{"formula": "Y2Mg6Ca", "sg": "P-31m", "case": "neutral native Mg interstitial, 54-atom host supercell", "xc": "r²SCAN+rVV10", "electronic density of states near the Fermi level (within about 0.4 eV) [states/eV per atom]": 0.780}
{"formula": "Mo3MnAl2C2", "sg": "P3m1", "xc": "PET-OMat-S (machine-learned potential)", "remark": "without LO-TO splitting", "highest-frequency Γ mode without LO–TO splitting [1/cm]": 620}
{"formula": "Sn2ZnMg3O8", "sg": "Imm2", "case": "neutral Zn-on-Mg antisite (4-fold site), relative to the pure elements, supercell of 28 atoms", "xc": "MACE-MPA-0 (machine-learned potential)", "formation energy E_f [eV]": 2.51}
{"formula": "GdPt2In", "case": "(10-10) film, about 8 Å thick", "xc": "DFT-HSE06", "electronic density of states near the Fermi level (within about 0.2 eV) [states/eV per atom]": 0.391, "degree of spin polarisation around EF [%]": -0.10, "highest spin moment of any atom [μB]": 7.101}
{"formula": "Sn3Ti3ZrHf2", "sg": "Amm2", "xc": "r²SCAN+SOC", "average volume per atom [Å³/atom]": 20.5}
{"formula": "ScRhPtSn", "sg": "I-4m2", "xc": "r²SCAN+D3(BJ)", "electronic density of states near the Fermi level (within about 0.2 eV) [states/eV per atom]": 0.322, "mean Fermi speed [10⁵ m/s]": 3.451}
{"formula": "GeS", "sg": "P3m1", "case": "sheet, 5 layers", "xc": "DFT (LDA)", "computed bandgap energy [eV]": 0.00, "observed": "GeS (Pnma): band gap 1.6 eV (nanostructure, 60 layers, absorption edge)"}
{"formula": "ordered Ga0.5Al0.5Sb", "sg": "Pmn21", "xc": "DFT-PBEsol", "bulk elastic modulus [GPa]": 53}
{"formula": "(010) Nb5Te surface", "sg": "Cmmm", "case": "film thickness 13.7 Å", "xc": "r²SCAN+SOC", "electronic density of states near the Fermi level (within about 0.2 eV) [states/eV per atom]": 0.873}
{"formula": "HfPtNiZn", "sg": "F-43m", "case": "Ti substituting for Hf, 25% Ti", "xc": "AM05+SOC", "electronic density of states near the Fermi level (within about 0.4 eV) [states/eV per atom]": 0.623}
{"formula": "CdAg2SiS3Se", "sg": "Cm", "case": "Sb substitutional on Se, 1/4 substitution", "xc": "DFT-r2SCAN", "a [Å]": 8.100, "b lattice parameter [Å]": 7.832, "lattice parameter c [Å]": 7.087, "mean distance between the dopant and the closest atom [Å]": 2.540, "change in average atomic volume [%]": 0.939}
{"formula": "FeHf4Si", "sg": "P4/mcc", "xc": "PET-OMat-S (machine-learned potential)", "enthalpy of formation [eV/atom]": -0.43}
{"formula": "AlIn5P4Sb2", "sg": "Pmm2", "case": "neutral In-on-P antisite (site 1 of 3), 24-atom host supercell", "xc": "DFT-r2SCAN", "remark": "doubtful", "total spin moment ms of the cell [μB]": 0.224, "highest spin moment of any atom [μB]": 0.029}
{"formula": "(001) CoVSi surface", "sg": "Pnma", "case": "film thickness 6.8 Å", "xc": "BLYP", "remark": "doubtful: it includes the strain energy of another functional's geometry", "surface energy per unit area [J m⁻²]": 2.31}
{"formula": "ordered Ge0.5Si5.5C", "sg": "R3m", "case": "P substitutional on C (site 1 of 2), 1/6 substitution", "xc": "DFT-PBEsol", "electronic density of states near the Fermi level (within about 0.4 eV) [states/eV per atom]": 0.143}
{"formula": "Al6RhIr3", "sg": "P3m1", "case": "neutral Rh-on-Al antisite (site 5 of 6), 30-atom host supercell", "xc": "TPSS", "electronic density of states near the Fermi level (within about 0.4 eV) [states/eV per atom]": 0.483}
{"formula": "Ti3Hf2C2N3", "sg": "R-3m", "case": "neutral C vacancy, 40-atom cell", "xc": "DFT-HSE06", "electronic density of states near the Fermi level (within about 0.4 eV) [states/eV per atom]": 0.269}
{"formula": "(11-20) Cu5NiRu2 surface", "sg": "P3m1", "case": "film thickness 3.9 Å", "xc": "HISS", "remark": "doubtful: it includes the strain energy of another functional's geometry", "surface energy per unit area [J m⁻²]": 1.46}
{"formula": "NiPdGe", "sg": "P4/nmm", "case": "Mn substitutional on Ni, 1/8 substitution", "xc": "vdW-DF", "remark": "doubtful: it includes the strain energy of another functional's geometry", "ΔE_sub [eV]": 0.64}
{"formula": "YMnFeGe2", "sg": "I-4m2", "xc": "PBEsol+DMFT", "maximum dynamically screened moment of a d shell in the paramagnetic state [μB]": 2.958, "largest instantaneous d-shell magnetic moment [μB]": 3.256}
{"formula": "(110) Mo2Ta surface", "sg": "P4/mmm", "case": "film thickness 9.0 Å", "xc": "LDA (VWN)", "remark": "doubtful: it includes the strain energy of another functional's geometry", "surface energy per unit area [J m⁻²]": 3.18}
{"formula": "InAl3P3As", "sg": "P1", "case": "Ga substituting for Al (site 2 of 3), 1 in 12", "xc": "BEEF-vdW", "remark": "doubtful: it includes the strain energy of another functional's geometry", "ΔE_sub [eV]": 0.40}
{"formula": "CuPtFe", "sg": "Imm2", "case": "neutral Cu vacancy, relative to the pure elements, supercell of 27 atoms", "xc": "DFT-PBEsol", "formation energy E_f [eV]": 1.41}
{"formula": "Sr2Zn6Ga3", "case": "(10-10) film, about 13 Å thick (on the ordered crystal's own axes), with Al for the outermost Ga", "xc": "DFT-r2SCAN", "electronic density of states near the Fermi level (within about 0.2 eV) [states/eV per atom]": 0.404}